DFT results

We ran r2SCAN on a Sr dopant on a Ca site (Sr<sub>Ca</sub>) in CaYSc<sub>2</sub>Se<sub>4</sub> (P2/m) (site fraction 1/4) and found that its lattice parameter a is 6.934 Å, its b-axis lattice constant is 3.991 Å, its unit-cell edge length c is 6.937 Å, its doped-site bond distance d<sub>avg</sub>, averaged over the 6 nearest neighbours is 2.960 Å and its per-atom volume change ΔV/V<sub>0</sub> is 1.042 %. When a Hf dopant on a Cu site (Hf<sub>Cu</sub>) (site 1 of 2) in kesterite CZTS (site fraction 1/8) is calculated with HSE06 (remark: doubtful: it includes the strain energy of another functional's geometry), the substitution energy is 1.05 eV. When K2Ni4TeSe3 (Amm2) is calculated with PBEsol+DMFT, the largest local d moment surviving at long times in the paramagnet is 0.201 Bohr magnetons, the maximum short-time (τ = 0) d-shell moment is 1.035 Bohr magnetons and the quasiparticle mass enhancement 1/Z is 1.673. When the (10-10) face of Nb<sub>6</sub>FeAs<sub>2</sub> (P-62m) (film thickness 12.2 Å) is calculated with HSE06, the mean density of states in a window of roughly ±0.2 eV centred on E<sub>F</sub> is 0.450 states/eV per atom. When the (010) face of Ga<sub>3</sub>AlSeTe<sub>5</sub> (Cm) (film thickness 4.1 Å) is calculated with GAM, the CBM depth below vacuum is 3.72 eV. When the (110) surface of Ge3C2 (Imm2) (8.1 Å film) is calculated with SevenNet-l3i5 (machine-learned potential), the surface energy is 1.36 J/m². We ran r²SCAN+rVV10 on a sheet of ordered MoS<sub>0.5</sub>Te<sub>1.5</sub> (Pmn2<sub>1</sub>) (number of layers: 1) (remark: doubtful) and found that its CBM depth below vacuum is 3.73 eV. We ran PBEsol on the (11-20) face of Fe<sub>3</sub>Co<sub>3</sub>Ni (R3m) (film thickness 6.2 Å) and found that its mean density of states in a window of roughly ±0.2 eV centred on E<sub>F</sub> is 1.034 states/eV per atom, its spin polarization ratio near the Fermi energy is -70.18 % and its highest spin moment of any atom is 2.958 Bohr magnetons. We ran HSE06+D3(BJ) on Br substituting for Se (site 1 of 4) in HfSeTe (P3m1) (1 in 16) and found that its mean density of states in a window of roughly ±0.4 eV centred on E<sub>F</sub> is 0.192 states/eV per atom. When a neutral S monovacancy (V<sub>S</sub>) in ordered Mg<sub>0.5</sub>Zn<sub>0.5</sub>S (I-42d) (pure-element reservoirs, 32-atom supercell) is calculated with PBEsol, the ΔE<sub>f</sub> is 3.89 eV. We ran PBEsol on Cs<sub>2</sub>AsF<sub>5</sub> (I4mm) and found that its calculated E<sub>g</sub> (direct) is 4.745 eV. We ran HISS+SOC on the (10-10) face of Sc<sub>2</sub>GeS (R-3m) (film thickness 6.4 Å) and found that its work function is 3.80 eV. We ran PET-MAD-S 1.6 (machine-learned potential) on a neutral S monovacancy (V<sub>S</sub>) (site 7 of 7) in Mg<sub>3</sub>Zn<sub>4</sub>S<sub>7</sub> (Cm) (pure-element reservoirs, 42-atom supercell) and found that its ΔE<sub>f</sub> is 4.26 eV. We ran MACE-MPA-0 (machine-learned potential) on La<sub>2</sub>Ir<sub>2</sub>Au (P2/m) and found that its incompressibility is 90 GPa. When a sheet of Sn4TeS7 is calculated with r2SCAN, the lattice parameter a is 7.451 Å and the separation of the outermost nuclei along the surface normal is 3.336 Å. When AlB2-type ScB2 (P6/mmm) is calculated with r2SCAN, the volume per atom is 10.1 Å^3/atom. As measured, ScB2 (P6/mmm) has a volume of 10.08 Å³/atom (diffraction).